Simulation summary

compound	space group	system	experiment	functional	average volume per atom [Å3/atom]
Pb2GeSn	Pmm2	-	-	rev-vdW-DF2	36.1
Ba3SrNb2O9	P-3m1	-	Ba3SrNb2O9 (P63/mmc): volume 16.33 Å³/atom (diffraction)	DFT-r2SCAN	15.7
Hf2Ge	I4/mcm	-1% biaxial strain parallel to (001)	-	HISS	18.9
Si2SnGe	Cc	-	-	DFT-PBEsol	23.8
CdZn2SeTe2	P2	+2.4% [010] uniaxial strain	-	DFT-PBEsol	25.2
alpha-TiPt	-	+2% biaxial strain parallel to (001)	unstrained TiPt (Pm-3m): volume 16.26 Å³/atom (diffraction)	DFT-r2SCAN	15.8
CaMg3Te4	P-43m	-	-	DFT-r2SCAN	36.3
Sc2SeSCl2	Pmm2	-	-	r²SCAN+D3(BJ)	23.8
V4Fe5CoAl2	I4/mmm	-	-	DFT-PBEsol	11.4
Sc3Pt2	P-3m1	-	-	AM05	19.8
LaCuMnGe2	I-4m2	-	-	PET-OMat-S (machine-learned potential)	18.9
V2Fe	P-3m1	P = 7.5 GPa	-	DFT-PBEsol	11.4
HfH2S2	C2/m	-	-	HSE06+D3(BJ)	18.3
HfTi2B6	P6/mmm	-	-	optB86b-vdW	9.0
Ca4Sn6AlZn	P1	-	-	DFT-r2SCAN	26.5
NbIr2Cu	P4/mmm	-	-	DFT-r2SCAN	14.4
ordered Mg0.5Cd0.5GeAs2	I-4	-1% [100] uniaxial strain	-	PET-OMat-S (machine-learned potential)	25.9
Ti2ZnN MAX phase	-	-	-	DFT-HSE06	13.0
CrB-type strontium monosilicide	-	-	volume 27.64 Å³/atom (diffraction)	MACE-MPA-0 (machine-learned potential)	27.4
K3Br2ClF6	C2/m	-	-	DFT-PBEsol	23.0
ordered Sc0.5Ga0.5N	Pmn21	-	-	DFT (LDA)	12.4
CaYSeS	R3m	-	-	HSE12s	23.1
Hg6MgS2Se5	R3m	-	-	vdW-DF2	31.9
RbH2SI	Pmma	-	-	DFT-r2SCAN	33.3